[HSEsol] CdTlSbCl6(11-20) surface (space group P312), 6.8 Å thick film: computed smallest direct gap = 4.548 eV
[HISS] CsCaBr3 (space group Cmcm): computed smallest direct gap = 6.153 eV
[r2SCAN+SOC] SnMgGe2O6 (space group R3), freestanding sheet, 3-layer slab: computed smallest direct gap = 3.333 eV
[HSEsol] beta-CdUO4(010) surface, 14.1 Å thick film: computed smallest direct gap = 3.839 eV
[HSE03] Pb4SnS4Te (space group R3m): computed smallest direct gap = 0.598 eV
[HSE] ZnLiPO4(100) surface (space group I-4), 7.1 Å thick film: computed smallest direct gap = 5.824 eV
[HSE06+D3] GaIn2TeSe2 (space group Cm), freestanding sheet, 1-layer slab: computed smallest direct gap = 2.221 eV
[r2SCAN+rVV10] SrGeOSe2(100) surface (space group P212121), 9.3 Å thick film: computed smallest direct gap = 2.143 eV; vs experiment: bulk SrGeOSe2 (orthorhombic, P212121): band gap 3.16 eV
[HSE] OsCsNO3 (space group Pnma): computed smallest direct gap = 4.575 eV
[HSE] Pb2SeTe (space group Pmn21): computed smallest direct gap = 0.992 eV; vs experiment: PbSe0.5Te0.5 (alloy, Fm-3m): band gap 0.3 eV (300 K, optical gap)
[HSE12] HgCd2Te3(010) surface (space group Imm2), 13.8 Å thick film: computed smallest direct gap = 1.773 eV
[HISS] Cs2HOCl(010) surface (space group P21/m), 9.3 Å thick film: computed smallest direct gap = 5.314 eV
[r²SCAN] Sn5Ge3O8 (space group Pmm2): computed smallest direct gap = 0.413 eV
[HSE06+D3] NaH3O2 (space group Pbca), freestanding sheet, 2-layer slab: computed smallest direct gap = 5.748 eV
[HSE] PbLaO2Cl(010) surface (space group P21/m), 8.2 Å thick film: computed smallest direct gap = 4.068 eV
[HSE] AlCdAsSe (space group R3m): computed smallest direct gap = 1.951 eV